DFT results

In2AlNP2 (Imm2, orthorhombic) was studied in mTASK, where its CBM effective mass equals 0.14 m0. Ca6ZnGa (100) (I4/mmm, tetragonal) (13.1 Å thin film) was studied in DFT (LDA), where its density of states within about 0.2 eV of the Fermi energy equals 0.960 states/eV per atom. An Au atom occupying a Mg lattice site (Au_Mg) (site 2 of 2) in MgS (Pmmn, orthorhombic) (1 of 24 replaced) was studied in PBE0, where its calculated largest eigenvalue gap in the neighborhood of the Fermi level equals 2.436 eV, its calculated HOMO-LUMO gap equals 1.982 eV, its total spin moment ms of the cell equals 1 Bohr magnetons and its highest spin moment of any atom equals 0.303 Bohr magnetons. Within DFT (r2SCAN), Cu substituting for Pd in SrPdBi2O6 (R3) (1 in 4) (remark: doubtful: the cells may differ in a second way, such as a distortion that only some of them made, so their differences needn't come from the stated change) is found to have a c lattice constant of 14.94 Å and a volumetric strain based on volume per atom of -0.258 %. A neutral He interstitial in BaMn2Sn2 (I4/mmm) (25-atom cell, from the pure elements) was studied in DFT (LDA) (remark: doubtful: it includes the strain energy of another functional's geometry), where its formation enthalpy equals 1.46 eV. Within DFT (r2SCAN), In2Ga3AsSb4 (11-20) (R3m, rhombohedral) (4.4 Å thin film) is found to have an ionization potential (IP) of 5.10 eV. Within optB86b-vdW, an O atom occupying a N lattice site (O_N) in GaAlNP (P-4m2, tetragonal) (1 of 8 replaced) is found to have a density of states within about 0.4 eV of the Fermi energy of 0.067 states/eV per atom. NpSb (Fm-3m) was studied in PBEsol+SOC, where its density of states within about 0.4 eV of the Fermi energy equals 2.849 states/eV per atom, its highest spin moment of any atom equals 3.335 Bohr magnetons and its max. abs. orbital moment on a single atom equals 4.075 Bohr magnetons. Measurements on NpSb (Fm-3m) find an ordered moment of 2.5 μB (for Np, by neutron diffraction, on a polycrystal).